AlTaN2O in P4mm, at 10 GPa; WC; electron effective mass: 0.52 electron masses
monoclinic NbIr2 in No. 12; r²SCAN; formation energy: -0.45 eV per atom
AgCu8In3 in R3m; PET-OMat-S (machine-learned potential); volume: 14.8 Å³ per atom
triple perovskite barium cobalt tantalate; r²SCAN; density: 7.928 g/cm³; mean distance to the nearest neighbour: 2.165 Å; lattice constant a: 5.769 Å; lattice constant c: 7.098 Å; mean distance from the Ta site to its 6 nearest neighbours: 2.009 Å; vs measured: a = 5.775, c = 7.091 Å (hexagonal (trigonal) triple perovskite, 300 K, powder XRD)
hexagonal NbFeAs in No. 189; MS1 (remark: not the ground state; doubtful: it relaxed to a cell whose proportions differ from the given one's by over 8%); volume: 14.3 Å³ per atom
Li2ZnSiO4 in C2/m; r²SCAN; density: 4.270 g/cm³; mean distance to the nearest neighbour: 1.881 Å; lattice constant a: 9.549 Å; lattice constant b: 2.787 Å; lattice constant c: 5.093 Å; β of the conventional cell: 100.6 °
orthorhombic LiTaS3 in No. 62, +2% equibiaxial strain in (010); OFR2; calculated smallest direct gap: 0.883 eV
Hf6ZnBi2 in P-62m; SevenNet-0 (machine-learned potential) (remark: without LO-TO splitting); highest zone-center phonon: 202 cm⁻¹
cubic K2TaAlO6 in No. 225, under uniaxial strain of -4.5% in the [001] direction; LDA; density of states within about 0.2 eV of the Fermi level: 0.603 states/eV per atom
tetragonal RbGeO in No. 139, at 2 gigapascals; HSE06; calculated band gap: 0.00 eV
cubic RbKHgTe in No. 216; PBEsol; bulk modulus: 17 GPa
tetragonal InMn2Rh3 in No. 123; PET-OMat-S (machine-learned potential); bulk modulus: 154 GPa
Hf2CSe MAX phase; rSCAN; density of states within about 0.2 eV of the Fermi level: 0.168 states/eV per atom
monoclinic AuSn2Bi in No. 11; PBEsol; density of states within about 0.2 eV of the Fermi level: 0.501 states/eV per atom
tetragonal Mn6ZnGeN2 in No. 123; r²SCAN (remark: doubtful); formation energy: -0.34 eV per atom
orthorhombic Au2In3Sb2 in No. 42, at 4 gigapascals; PET-OMat-S (machine-learned potential); volume: 22.8 Å³ per atom
cubic C12O12Ru4S4 in No. 217, at 4.5 gigapascals; rVV10 (remark: doubtful); hole mass (harmonic mean over directions): 3.598 m_e
orthorhombic Ti2PtAl3 in No. 65, under +4.5% shear between [100] and [010]; PBEsol; density of states within about 0.2 eV of the Fermi level: 0.693 states/eV per atom; energy relative to the unstrained cell: 9.688 meV/atom; shear stress: 4.546 GPa
Sc2CoIn8 in P4/mmm; rVV10; density of states within about 0.4 eV of the Fermi level: 0.462 states/eV per atom
triclinic C5H4N2O3Se2 in No. 2, at 6 gigapascals; r2SCAN+rVV10; volume: 9.6 Å³ per atom
V2O5 in Pmma; PBEsol; density of states within about 0.4 eV of the Fermi level: 0.176 states/eV per atom
tetragonal YTaGe in No. 129; HISS; volume: 21.0 Å³ per atom
monoclinic CoNiAlSi2 in No. 13; LDA (remark: doubtful: it includes the strain energy of another functional's geometry); formation energy: -0.62 eV per atom
rock-salt cadmium(II) oxide; LDA; density of states within about 0.2 eV of the Fermi level: 0.211 states/eV per atom; mean Fermi velocity: 2.378 10⁵ m/s; shear modulus (Hill average): 58.88 GPa; Young's modulus (Hill average): 157.8 GPa; elastic constant C11: 258.5 GPa; elastic constant C12: 118.0 GPa